* CdHgS2 in P21: PBEsol energy relative to the ordered Pna21 structure -0.334 meV atom⁻¹
* Cu₄CaAs₂ in P4₂/mnm: r2SCAN crystallographic density D_x 6.790 g cm⁻³, mean NN distance 2.524 angstrom, a 7.457 angstrom, c 3.907 angstrom, average distance from the As site to its 6 nearest neighbors 2.476 angstrom
* Bi₂TeO₆ in Cmce, -3% equibiaxial strain in (100), other strain components zero: PBEsol strain energy 24.19 meV atom⁻¹, average in-plane normal stress (+ tensile, − compressive) -9.749 GPa
* TlCuTe₂ in P4̄m2: MACE-MPA-0 (machine-learned potential) polycrystalline shear modulus in the Voigt-Reuss-Hill approximation 10.48 GPa, isotropic Young's modulus in the Voigt–Reuss–Hill (VRH) scheme 28.72 GPa, elastic stiffness constant C11 55.36 GPa, elastic stiffness constant C12 22.78 GPa, elastic stiffness constant C13 32.14 GPa, elastic stiffness constant C33 48.64 GPa
* CS₂ in Cmce, at p = 0.5 GPa: HSE06+D3 average volume per atom 26.7 Å³/atom
* Ti3V2N4 in C2/m: PBEsol+DMFT largest lasting magnetic moment of any d shell in the paramagnetic regime 0.084 Bohr magnetons, largest instantaneous d-shell moment m_inst 1.807 Bohr magnetons, mass enhancement m*/m 1.235
* AuCl3 in P21/c, -1.5% uniaxial strain along [100], other dimensions held: HSE06+D3 mean NN distance 2.267 angstrom, shortest Cl–neighbor distance in the first coordination shell 2.241 angstrom, maximum first-shell Cl–neighbour separation r_max 2.345 angstrom
* Al₃Co₄Si in P4/mmm: r2SCAN mean density of states in a window of roughly ±0.2 eV centred on E_F 0.306 states/eV per atom, spin polarization near the Fermi level 56.70 %, polycrystalline shear modulus in the Voigt-Reuss-Hill approximation 120.9 GPa, isotropic Young's modulus in the Voigt–Reuss–Hill (VRH) scheme 302.0 GPa, elastic stiffness constant C11 323.7 GPa, elastic stiffness constant C12 139.1 GPa
* V5Ru2Fe in I4/mmm: SCAN mean density of states in a window of roughly ±0.2 eV centred on E_F 0.680 states/eV per atom
* C₆H₈I₄Hg₂N₂ in P1̄: r2SCAN+D3(BJ) polycrystalline shear modulus in the Voigt-Reuss-Hill approximation 4.37 GPa, isotropic Young's modulus in the Voigt–Reuss–Hill (VRH) scheme 11.36 GPa, Poisson's ratio ν_H in the Hill approximation 0.298
* Zn₂NiIr₂MnTa₂ in P4̄m2: PET-OMat-S (machine-learned potential) average volume per atom 14.3 Å³/atom
* Mo₃Ta₄ in I4/mmm, -1% uniaxial strain parallel to [100]: r2SCAN-L average volume per atom 17.0 Å³/atom
* Hg₃BeSe₂Te₂ in Pmm2: rSCAN average volume per atom 29.1 Å³/atom
* Zr₃TiS₄Se₄ in P3m1: rVV10 elastic stiffness constant C33 35.56 GPa, elastic stiffness constant C44 4.16 GPa, Poisson's ratio ν_H in the Hill approximation 0.332
* MoV₂Si₅C₈ in R3m: r2SCAN calculated energy gap 0.00 eV
* CO2 in P42/mnm, at 1 GPa: DSH calculated minimum vertical band gap 12.48 eV
* InB₃N₄ in Amm2, (010)-plane biaxial strain: +0.75%: HSE06 average volume per atom 9.8 Å³/atom
* Sn₃Ge₂SiN₈ in R3m, -0.5% uniaxial strain parallel to [11̄00]: HSE06 calculated minimum vertical band gap 2.099 eV, directionally averaged hole effective mass (harmonic mean) 0.643 m_e, strain energy 0.370 meV atom⁻¹, uniaxial stress σ (positive in tension) -1.969 GPa
* TiMoCN in R3m, at 6 GPa: LDA mean density of states in a window of roughly ±0.2 eV centred on E_F 0.382 states/eV per atom, mean Fermi speed 5.467 10⁵ m/s
* Al₄CaBaSe₄Te₄ in C222: PBEsol formation enthalpy -0.99 eV atom⁻¹
* NiCoFe₂Mn in Fmm2, +1% uniaxial strain parallel to [010]: HSE12s mean density of states in a window of roughly ±0.2 eV centred on E_F 0.272 states/eV per atom, spin polarization near the Fermi level -22.05 %, maximum local spin moment 3.745 Bohr magnetons
* Pd in Fm-3m: GFN1-xTB (tight binding) average volume per atom 15.8 Å³/atom [measured: volume 14.75 Å³/atom (diffraction)]
* scheelite-type VLuO₄: PBEsol average volume per atom 11.2 Å³/atom [measured: VLuO4 (I41/amd): volume 12.80 Å³/atom (298 K, diffraction)]
* AlNi₁₂P₃ in P4/mmm: HSE06 formation enthalpy -0.27 eV atom⁻¹
* ZrK₂Cs₂Se₄ in C222: PBEsol conduction-band effective mass 0.52 m_e
* beta-BeO, (001)-plane biaxial strain: -0.5%: PBEsol strain component in the direction normal to (001) 0.258 %
* CdHg2Zn2S5 in R3m: PBEsol average volume per atom 22.7 Å³/atom
* C₁₂H₁₆CdN₂O₈ in C2/m: HSE06+D3(BJ) conduction-band effective mass 2.27 m_e
* Ni₇Mn₃ in C2/m: r2SCAN (remark: not the ground state) average volume per atom 11.4 Å³/atom
* NaLi₂Ba₃SbBi₂ in Imm2: PBEsol average volume per atom 33.1 Å³/atom
* Al₄Ni₃Pt in Im3̄m: LDA mean density of states in a window of roughly ±0.2 eV centred on E_F 0.381 states/eV per atom
* Ag₂NaRbTe₂ in P3̄m1: PET-MAD-S 1.6 (machine-learned potential) bulk modulus K 26 GPa